| Compound | Space group | Method | Static relative permittivity | lab value |
|---|---|---|---|---|
| xenotime YPO4 | I41/amd | GGA-PBE | 9.5 | static permittivity = 8.1 (xenotime, natural mineral) |
| HfSiO₄ (hafnium(IV) silicate) | I4₁/amd | GGA-PBEsol | 11.8 | static permittivity = 9.71 (powder, LCR meter at 1 MHz) |